Calculations on a Mo₂Ta(001) slab (Cmcm) (4.5 Å film) with WC (remark: doubtful: it includes the strain energy of another functional's geometry) yield an E_surf of 3.13 J/m^2.
Calculations on V_{Si}[0] in Ge₂N₄Si (P2₁/m) (28-atom cell) with DFT-PBEsol yield a calculated largest eigenvalue gap in the neighborhood of the Fermi level of 1.944 eV and a calculated energy separation between the highest filled and lowest empty states of 0.000 eV.
Calculations on Ge_{Si} (site 5 of 5) in SiSn (Cm) (1 in 15) with PET-OMAD-S (machine-learned potential) yield a substitution energy of -0.21 eV.
Calculations on Si4GeC3 (P-43m) with DFT-PBE (remark: doubtful) yield an average DOS within approximately ±0.4 eV of the Fermi level of 0.116 states/eV per atom.
With DFT (r2SCAN), we obtain for a GeSi(10-10) slab (R-3m) (5.7 Å film, hydrogen-capped) an electron affinity of 3.27 eV.
Calculations on Ge₄SiSn₃ (P-43m) with DFT (r2SCAN) yield a density of 5.249 g/cc, an average distance from each atom to its closest neighbor of 2.523 Å, a lattice parameter along the a axis of 5.976 Å, a mean interatomic distance between silicon and its 4 nearest neighbouring atoms of 2.455 Å and a mean interatomic distance between tin and its 4 nearest neighbouring atoms of 2.635 Å.
With DFT-PBE, we obtain for V_{Sb}[0] in Al₄As₃Sb (P-43m) (32-atom cell) (remark: doubtful) a net spin magnetisation per cell of 0.989 μB.
With DFT-PBE, we obtain for a (010) film of ZrO2 (about 8 Å thick, with Hf for the outermost Zr) an electron affinity of 1.89 eV.
Calculations on a ferroelectric lithium niobate(11-20) slab (R3c) (7.8 Å film) with DFT-PBE yield an E_surf of 1.02 J/m^2.
Calculations on β-zirconium nitride chloride with PBE+D3(BJ) yield a lattice parameter along the a axis of 3.602 Å, a cell length c of 27.53 Å, a density of 4.533 g/cc, an average distance from each atom to its closest neighbor of 2.335 Å and a mean spacing of neighbouring layers of 9.176 Å. When ZrNCl (R-3m) is measured, a = 3.604, c = 27.672 Å (diffraction).
With PET-MAD-S 1.6 (machine-learned potential), we obtain for C₃GaInN₆ (R3c) a polycrystalline transverse sound velocity of 3.016 km s⁻¹ and a Debye temperature derived from elastic moduli of 433.1 K.
Calculations on a tungsten(110) slab (4.5 Å film) with revPBE yield an electron work function of 4.26 eV. Experimentally, it has a work function of 5.27 eV ((110) face).
With DFT (LDA), we obtain for Pb substituting for Sc (site 1 of 2) in Y2Sc2AlN5 (Cm) (25% Pb) (remark: doubtful: the moment doesn't fit the electron count, so bands are partly filled on this k-mesh) a net spin magnetisation per cell of 0.594 μB and a largest atomic spin magnetic moment of 0.070 μB.
Calculations on a ClFSr(11-20) slab (P6₃/mmc) (4.1 Å film) with PBE+D3 yield an electron affinity of 1.38 eV.
Calculations on the (001) surface of PtSn4 (Ccce) (12.8 Å film) with DFT-PBEsol yield an electron work function of 4.31 eV. Experimentally, PtSn4 (orthorhombic PtSn4, Ccce) has a work function of 4.7 eV (film, (010) face, photoemission secondary electron cut-off).
With hybrid DFT (HSE06), we obtain for zinc-blende GaP (F-43m) a calculated largest eigenvalue gap in the neighborhood of the Fermi level of 2.288 eV and a calculated energy separation between the highest filled and lowest empty states of 2.288 eV. As measured, GaP (F-43m) has a band gap of 2.26 eV (cubic, 300 K).
With PBE+D3(BJ), we obtain for trigonal tellurium (P3₁21) a density of 6.619 g/cc, an average distance from each atom to its closest neighbor of 2.918 Å, a lattice parameter along the a axis of 4.308 Å, a cell length c of 5.975 Å and a mean interatomic distance between tellurium and its 2 nearest neighbouring atoms of 2.918 Å. Measurements on it find a density of 6.25 g/cm³ (hexagonal-rhombohedral) and a = 4.46, c = 5.95 Å (trigonal).
Calculations on a two-dimensional (2D) nanosheet of BiI₆Sb (R3) (2 layers) with PBE+D3(BJ) yield a cleavage energy E_cl of 0.22 J/m^2.
With PET-OMAD-S (machine-learned potential), we obtain for InN₄Sc₂Y (I-4m2) (remark: without LO-TO splitting) a highest phonon wavenumber at q = 0 (without LO–TO splitting) of 514 cm⁻¹.
With hybrid DFT (HSE06), we obtain for HSeY (P-6m2) a calculated largest eigenvalue gap in the neighborhood of the Fermi level of 2.271 eV and a calculated energy separation between the highest filled and lowest empty states of 2.271 eV.
With CHGNet 0.3.0 (machine-learned potential), we obtain for a wurtzite zinc selenide(10-10) slab (P6₃mc) (7.0 Å film) an E_surf of 0.27 J/m^2. When ZnSe (F-43m) is measured, the surface energy is 0.6 J/m² ((110) face, fracture energy, fracture experiments).
Calculations on P_{S} in MoNbSSe₃ (P3m1) (1 in 4) with GFN1-xTB (tight binding) (remark: doubtful: it relaxed to a cell whose proportions differ from the given one's by over 8%) yield an average DOS within approximately ±0.4 eV of the Fermi level of 0.426 states/eV per atom.
With DFT-PBEsol, we obtain for a CoRh(11-20) slab (R-3m) (6.5 Å film) an E_surf of 2.60 J/m^2.
With HSE03, we obtain for Pb_{In} in AsGaInP (P3m1) (1 in 9) a largest atomic spin magnetic moment of 0.105 μB.